compound	symmetry	case	method	remark	result	experiment
ZrTiC2	P-3m1	-	r²SCAN-L	-	density of states within about 0.2 eV of the Fermi level 0.163 states/eV per atom	-
fluorite-type NiSi₂	-	ε_biax = +1.5% in the (110) plane	HSE06	without LO-TO splitting	highest zone-center phonon 339 cm-1	-
CdY2Ag	P4/mmm	-1.2% biaxial strain in the (001) plane	HSE06	-	volume 25.0 Å³/atom	-
Sr₂SCl₂	R3̄m, #166	in the unit cell of Sr₂SBr₂	B1WC	-	calculated band gap 4.98 eV	-
Sc₂InAl₃N₆	P3̄m1, #164	-	PBEsol	-	electron effective mass 0.45 m_e	-
PbSnS₂	R3̄m, #166	-	LDA	doubtful: it includes the strain energy of another functional's geometry	formation energy -0.57 eV/atom	-
H₂HgF₄	C2/m, #12	under 1.5 GPa	G0W0+BSE	-	binding energy of the lowest direct exciton 1.778 eV; refractive index at 589 nm with excitons 1.518	-
GeSiC2	P-6m2	+1.5% uniaxial strain along [1-100], other dimensions held	HSE06+D3(BJ)	-	calculated band gap 2.22 eV	-
LiZnNO4	I-4	-	r²SCAN+rVV10	doubtful	hole mass (harmonic mean over directions) 3.370 m_e	-
Li2RaGeSe4	I-42m	+0.8% biaxial strain in the (001) plane	PBEsol	-	lowest optical phonon at the zone centre (negative if imaginary) 52.85 cm⁻¹	-
Zn₆Te₅O	P31m, #157	-	PET-MAD-S 1.6 (machine-learned potential)	-	mean lattice thermal conductivity at 300 K 6.343 W/(m K); lattice thermal conductivity across the c axis at 300 K 6.178 W/(m K); lattice thermal conductivity along the c axis at 300 K 6.671 W/(m K); mean lattice thermal conductivity at 300 K with a single isotope of each element 6.504 W/(m K)	-
HfTaWMo	Pmmm, #47	in the unit cell of TiTaWMo	HSEsol	-	lowest optical phonon at the zone centre (negative if imaginary) 133.1 cm⁻¹	-
ordered Mg₀.₂₅Cd₀.₇₅Se₀.₅S₀.₅	Cmm2, #35	-	r²SCAN	-	electron effective mass 0.17 m_e	-
LiI	P3̄m1, #164	[11̄00] axis strained uniaxially by -1%	HSE06+D3	-	calculated smallest direct gap 5.232 eV; energy relative to the unstrained cell 0.138 meV/atom; uniaxial stress, positive in tension -0.121 GPa	unstrained LiI (rock salt, Fm-3m): band gap = 6.1 eV (mostly low-temperature values)
RaHfO3	Pm-3m	-	LDA	-	formation energy -3.74 eV/atom	-
δ′-Ti₂N	-	ε_biax = +2% in the (001) plane	PET-OMat-S (machine-learned potential)	without LO-TO splitting	highest zone-center phonon 615 cm-1	-
chalcopyrite ZnSnP₂	-	[110] axis strained uniaxially by +3%	PET-OMat-S (machine-learned potential)	-	mean lattice thermal conductivity at 300 K 27.40 W/(m K); lattice thermal conductivity across the c axis at 300 K 27.26 W/(m K); lattice thermal conductivity along the c axis at 300 K 27.67 W/(m K); mean lattice thermal conductivity at 300 K with a single isotope of each element 30.48 W/(m K)	unstrained ZnSnP2 (I-42d): thermal conductivity = 4.2 W/(m K) (polycrystal, 300 K, flash thermal diffusivity)
B₆As₃PSb₂	P1, #1	-	r²SCAN	-	static dielectric constant 10.2	-
ordered Ba₁.₅Sr₀.₅N₂I	P1, #1	-	HSE06	-	density of states within about 0.2 eV of the Fermi level 0.155 states/eV per atom	-
ordered AlP₀.₇₅As₀.₂₅	Amm2, #38	-	PBEsol	-	static dielectric constant 10.8	-
MgCdSi2P4	I-4	-2.4% biaxial strain in the (001) plane	HSE06	-	volume 20.6 Å³/atom	-
AlInWO₆	P312, #149	(101̄0)-plane biaxial strain: +2%, cell clamped out of plane	HSE06	-	calculated band gap 3.54 eV	-
ordered Cd₀.₂Zn₀.₈Se₀.₄Te₀.₆	R3m, #160	-	RS-DDH+SOC	-	calculated smallest direct gap 1.207 eV	-
HfPd₂	P6/mmm, #191	-	N12	without LO-TO splitting	highest zone-center phonon 219 cm-1	-